DFT results

Mg2SbTe2 (P63/mmc); PBE+D3(BJ); atomic volume: 27.2 Å3/atom
KInSe2 (I-42d); PBE+D3(BJ); atomic volume: 31.8 Å3/atom; vs measured: KInSe2 (C2/c): volume 31.17 Å³/atom (diffraction)
GaAlBN3 (C2221); DFT-PBE; atomic volume: 9.2 Å3/atom
In2Ga2As3Sb (Cm); PET-OMAD-S (machine-learned potential); atomic volume: 26.8 Å3/atom
Li2NbBiO6 (R3), R3 order with 46% unlike pairs; DFT-PBE; atomic volume: 12.4 Å3/atom
IrCo5 (Amm2), -2% biaxial strain in the (100) plane; DFT-PBE; atomic volume: 11.3 Å3/atom
ordered Mg0.5Cd0.5S (R3m); PET-OMat-S (machine-learned potential); atomic volume: 24.6 Å3/atom
ordered Li2Zr0.5Ti0.5SiO5 (P4mm), -2.4% biaxial strain in the (001) plane; PET-OMat-S (machine-learned potential); atomic volume: 10.7 Å3/atom
ordered In0.5Ga0.5Se0.5Te0.5 (R3m); DFT (LDA); atomic volume: 28.8 Å3/atom
AgCuTa2O6 (R32); DFT-PBEsol; atomic volume: 11.4 Å3/atom
tetragonal cuprous mercuric iodide, -2.4% biaxial strain in the (100) plane; DFT-PBEsol; atomic volume: 31.1 Å3/atom; vs measured: unstrained Cu2HgI4 (I-42m): volume 32.45 Å³/atom (diffraction)
ordered Sc0.5In0.5N (P4/mmm), at 6 GPa; SevenNet-0 (machine-learned potential); atomic volume: 11.9 Å3/atom
Ti3B2Si (P63/mmc); PET-MAD-S 1.6 (machine-learned potential); atomic volume: 13.1 Å3/atom
Ag2CuSn (P3m1), at 10 GPa; DFT-r2SCAN; atomic volume: 16.5 Å3/atom
PbSrTi2O6 (I-42m); DFT-PBE; atomic volume: 12.3 Å3/atom
Al3B3N4P2 (Amm2); PBE+D3(BJ); atomic volume: 11.9 Å3/atom
TaNbC (Cm); PET-OMat-S (machine-learned potential); atomic volume: 14.1 Å3/atom
fcc elemental iron (Fm-3m); DFT-r2SCAN (remark: not the ground state; doubtful); atomic volume: 12.1 Å3/atom; vs measured: volume 11.89 Å³/atom (diffraction)
Ba2LaTaO6 (R-3), -2% biaxial strain in the (0001) plane; PET-OMat-S (machine-learned potential); atomic volume: 16.3 Å3/atom
face-centered cubic gold; DFT-PBEsol; atomic volume: 17.3 Å3/atom; vs measured: volume 16.96 Å³/atom (diffraction)
21R-carborundum; PET-MAD-S 1.6 (machine-learned potential); atomic volume: 10.4 Å3/atom; vs measured: SiC (P3m1): volume 10.33 Å³/atom (diffraction)
B3NPAs (P3m1); DFT-PBE; atomic volume: 10.6 Å3/atom
CuAlO2 (copper(I) aluminate) (Pna21), +2% biaxial strain in the (010) plane; DFT-PBEsol; atomic volume: 11.1 Å3/atom; vs measured: unstrained CuAlO2 (R-3m): volume 10.04 Å³/atom (diffraction)
ordered BaTi0.5Zr0.5O3 (P4/mmm), +2% uniaxial strain along [100]; rigid-ion Morse (force field); atomic volume: 13.9 Å3/atom
Zn6SSe5 (R3); DFT-r2SCAN; atomic volume: 22.2 Å3/atom
Co3O4 (tricobalt tetraoxide) (Fd-3m), at 4.5 GPa; PET-OMat-S+D3(BJ) (machine-learned potential); atomic volume: 9.2 Å3/atom; vs measured: Co3O4 (Fd-3m) at ambient pressure: volume 9.43 Å³/atom (301 K, diffraction)
CdSiNSb (P3m1); PET-OMAD-S+D3(BJ) (machine-learned potential); atomic volume: 20.0 Å3/atom
Cd3Zn3S5Te (P3m1); DFT-PBE; atomic volume: 24.6 Å3/atom
YInAlN3 (Imm2); PET-OMat-S (machine-learned potential); atomic volume: 12.2 Å3/atom
SrHfBi2Sb4 (P4/mmm), +2% biaxial strain in the (001) plane; PET-MAD-S 1.6 (machine-learned potential); atomic volume: 28.6 Å3/atom
NiMo2 (P-3m1); SevenNet-0 (machine-learned potential); atomic volume: 14.4 Å3/atom
In2TeSe (Cm); rev-vdW-DF2; atomic volume: 33.1 Å3/atom